First-principles data

trigonal Sc2InN3 [P-3m1], +2% isotropic strain within the (0001) plane
functional: DFT (LDA)
volume: 11.6 Å³/atom

rock-salt LaAs [Fm-3m], -1.5% biaxial strain in the (110) plane, other dimensions held
functional: PBE+D4
energy relative to the unstrained cell: 7.146 meV/atom
mean in-plane stress, positive in tension: -2.701 GPa

cubic Ta4Ge3C [P-43m]
functional: LAK
remark: doubtful: it includes the strain energy of another functional's geometry
formation energy: 0.69 eV/atom

tetragonal MgZn3O4 [I-42m], +1.5% isotropic strain within the (100) plane
functional: DFT-PBE
volume: 12.4 Å³/atom

rhombohedral LaYAl2O6 [R32], uniaxially strained by +2.4% along [11-20]
functional: PET-MAD-S 1.6+D3(BJ) (machine-learned potential)
volume: 10.6 Å³/atom

trigonal Fe8CuNi3 [P-3m1]
functional: DFT-PBEsol
density: 8.591 g/cm³
mean distance to the nearest neighbour: 2.481 Å
lattice constant a: 2.482 Å
lattice constant c: 24.86 Å
mean distance from the Cu site to its 12 nearest neighbours: 2.516 Å

cubic KBaTiBiO6 [F-43m], under an applied pressure of 12 GPa
functional: GLLB-SC
remark: doubtful
hole mass (harmonic mean over directions): 1.364 m_e

orthorhombic Ga2BP3 [Imm2], -3% isotropic strain within the (001) plane
functional: DFT-PBEsol
longest distance from Ga to its first shell of neighbours: 2.328 Å
strain normal to the (001) plane: 2.196 %

hcp scandium
functional: DFT-PBEsol
volume: 23.7 Å³/atom
experiment: volume 24.81 Å³/atom (diffraction)

hexagonal Hf5Si3 [P6_3/mcm]
functional: DFT-PBE
density: 10.94 g/cm³
mean distance to the nearest neighbour: 2.718 Å
lattice constant a: 7.886 Å
lattice constant c: 5.503 Å
mean distance from the Hf site to its first shell of neighbours: 3.083 Å
experiment: density 10.8 g/cm³ (D8_8 hexagonal, calculated from lattice constants), a = 7.888, c = 5.557 Å (D8_8 hexagonal)

tetragonal titanium monofluoride [P4_2/mmc], under an applied pressure of 10 GPa
functional: MACE-MPA-0 (machine-learned potential)
remark: doubtful: it relaxed to a cell whose proportions differ from the given one's by over 8%
volume: 12.1 Å³/atom

Mg3SeTe2 [Imm2], +1.5% biaxial strain in the (010) plane
functional: DFT-r2SCAN
lowest optical phonon at the zone centre (negative if imaginary): 56.66 cm⁻¹